Simulation summary

Formula, Symmetry, Case, measured, Functional, Remark, Result
cubic perovskite CsYbCl3, -, -, -, M06-SX, 4f levels left out, calculated smallest direct gap 7.134 eV
HSbS2, C2/m, -, -, HSE06+D3(BJ), -, calculated smallest direct gap 2.198 eV; directionally averaged hole effective mass (harmonic mean) 0.652 m₀; GH 11.73 GPa; E_Hill 30.07 GPa; ν_VRH 0.281
SrZn2P2, P-3m1, -, "smallest direct gap 1.89 eV (powder, diffuse reflectance)", GW (G0W0 from PBE), -, calculated smallest direct gap 1.626 eV
RbAg2H3, Immm, -, -, HSE06, -, calculated smallest direct gap 2.303 eV
Sc4Al3GaO12, P-1, -, -, HSE06, -, calculated smallest direct gap 6.747 eV
Y2ScInN4, Pmmm, -, -, DD-r²SCANH, -, calculated smallest direct gap 1.834 eV
PtAs2, C2/c, -, -, r²SCAN, -, calculated smallest direct gap 0.972 eV
Pb3CdSSe3, Imm2, +1% biaxial strain in the (001) plane, -, GLLB-SC, -, calculated smallest direct gap 1.919 eV
Y2S2BrI, Pmm2, -, -, HSE06+D3(BJ), -, calculated smallest direct gap 3.529 eV; GH 17.64 GPa; E_Hill 43.51 GPa; ν_VRH 0.233
NaBHfO4, I-4, -, -, r²SCAN, -, calculated smallest direct gap 4.920 eV
ordered Mg0.75Cd0.25O, P-6m2, -, -, BEEF-vdW, -, calculated smallest direct gap 1.791 eV
LiAlSe2, P-3m1, on the lattice of LiAlS2, "unstrained LiAlSe2 (Pna21): band gap 3.6 eV (powder, optical band gap)", DD-r²SCANH, -, calculated smallest direct gap 4.077 eV
Al2NP, Pmn21, +2% biaxial strain in the (001) plane, -, HSE06, -, calculated smallest direct gap 1.048 eV
rhombohedral Al4C3, R-3m, +1.12% shear strain between [1-100] and [0001], -, HSE06, -, calculated smallest direct gap 2.924 eV
K2PtBr4, P4/mmm, on the lattice of K2PtCl4, -, HSE06@PBE, -, calculated smallest direct gap 2.594 eV
NaAlSe2, C2, +2.4% uniaxial strain along [010], -, RS-DDH, -, calculated smallest direct gap 5.087 eV